Compound & Space group & Case & Functional & Remark & Result & measured \\
\hline
orthorhombic PtNa2S2 & Immm, #71 & - & WC & - & direction-averaged hole mass m_h (harmonic mean) 1.115 m0 & - \\
orthorhombic Zn3Mg2S5 & Imm2, #44 & +1% uniaxial strain along [010], other dimensions held & PBEsol & - & direction-averaged hole mass m_h (harmonic mean) 0.490 m0; strain energy per atom 0.607 meV per atom; uniaxial stress (tension positive) 1.114 GPa & - \\
orthorhombic Hf2PbBaO6 & Pmm2, #25 & +6.75% shear strain between [001] and [010] & PBEsol & doubtful & direction-averaged hole mass m_h (harmonic mean) 1.610 m0 & - \\
double perovskite La2MgGeO6 & - & -3% biaxial strain in the (0001) plane, other dimensions held & TASK & doubtful & direction-averaged hole mass m_h (harmonic mean) 1.698 m0 & - \\
orthorhombic Sb4N6Se & Pnnm, #58 & - & r2SCAN & - & direction-averaged hole mass m_h (harmonic mean) 1.846 m0; G_H 16.49 GPa; Young's modulus (Voigt–Reuss–Hill average) 42.41 GPa; Poisson's ratio (Voigt–Reuss–Hill average) 0.286; longitudinal sound speed in the polycrystalline material 3.446 km/s & - \\
MgTiIrGa & F-43m & - & HLE16 & - & direction-averaged hole mass m_h (harmonic mean) 0.831 m0 & - \\
triclinic AuAl3O6 & P-1, #2 & - & r2SCAN & - & direction-averaged hole mass m_h (harmonic mean) 2.144 m0 & - \\
monoclinic PdSeBr & C2/m, #12 & - & TASK & doubtful & direction-averaged hole mass m_h (harmonic mean) 1.065 m0 & - \\
orthorhombic Ti4Sn3SrO12 & Amm2, #38 & -1% uniaxial strain along [010] & r2SCAN & doubtful & direction-averaged hole mass m_h (harmonic mean) 0.887 m0 & - \\
monoclinic C6H8N8O8 & C2/m, #12 & at 1.5 GPa & LDA & - & direction-averaged hole mass m_h (harmonic mean) 1.244 m0 & - \\
orthorhombic Ag2PbGeO4 & I222, #23 & at 4 GPa & SCAN & - & direction-averaged hole mass m_h (harmonic mean) 0.843 m0 & - \\
CsIF & I4/mmm & - & r2SCAN & - & direction-averaged hole mass m_h (harmonic mean) 1.520 m0; G_H 6.94 GPa; Young's modulus (Voigt–Reuss–Hill average) 18.58 GPa; stiffness matrix element C11 25.32 GPa; stiffness matrix element C12 10.29 GPa & - \\
rhombohedral AlGa4PN6 & R3, #146 & on the lattice of Ga4AlBN6 & HLE17 & doubtful & direction-averaged hole mass m_h (harmonic mean) 1.757 m0 & - \\
monoclinic Cd4Pb2Se3Te3 & Cm, #8 & at 3 GPa & r2SCAN & - & direction-averaged hole mass m_h (harmonic mean) 0.656 m0 & - \\
trigonal GeSb4STe6 & P-3m1, #164 & - & r2SCAN+rVV10 & doubtful: the gap is so narrow that the bands may be inverted & direction-averaged hole mass m_h (harmonic mean) 0.095 m0 & - \\
GdAlH6 & R-3m & - & PBEsol+U+SOC & doubtful & direction-averaged hole mass m_h (harmonic mean) 0.334 m0 & - \\
orthorhombic Cs2GeClBr3 & Immm, #71 & - & r2SCAN & - & direction-averaged hole mass m_h (harmonic mean) 0.199 m0 & - \\
orthorhombic Ti2HfBa3O9 & Amm2, #38 & -2.25% biaxial strain in the (010) plane, other dimensions held & r2SCAN & - & direction-averaged hole mass m_h (harmonic mean) 1.274 m0; average in-plane stress (tensile positive) -9.498 GPa & - \\
Mg2CuAlS4 & I-42m & - & PBEsol & - & direction-averaged hole mass m_h (harmonic mean) 1.138 m0; G_H 23.42 GPa; Young's modulus (Voigt–Reuss–Hill average) 63.32 GPa; stiffness matrix element C11 88.07 GPa; stiffness matrix element C12 61.88 GPa & - \\
WS2 & P-6m2 & -0.75% biaxial strain in the (0001) plane & rev-vdW-DF2 & - & direction-averaged hole mass m_h (harmonic mean) 0.800 m0; strain energy per atom 2.013 meV per atom; average in-plane stress (tensile positive) -2.193 GPa & WS2 (single layer, P63/mmc): hole mass 0.4 m_e (monolayer, film, 110 K, ARPES) \\
Ba3GeO & Pnma & +1.2% shear strain between [001] and [100] & PBEsol & doubtful: the gap is so narrow that the bands may be inverted & direction-averaged hole mass m_h (harmonic mean) 0.346 m0 & - \\
triclinic Cd2Pb4O4BrCl3 & P1, #1 & +1.5% biaxial strain in the (010) plane & r2SCAN+rVV10 & - & direction-averaged hole mass m_h (harmonic mean) 1.460 m0; strain energy per atom 2.616 meV per atom; average in-plane stress (tensile positive) 1.289 GPa & - \\
monoclinic AuAgSiSSe2 & P21, #4 & - & PBEsol & doubtful: it relaxed to a cell whose proportions differ from the given one's by over 8% & direction-averaged hole mass m_h (harmonic mean) 2.440 m0; median photon energy of the optical transitions 4.310 eV & - \\
triclinic C16H11N3 & P-1, #2 & at 2 GPa & r2SCAN+D3(BJ) & - & direction-averaged hole mass m_h (harmonic mean) 1.760 m0 & - \\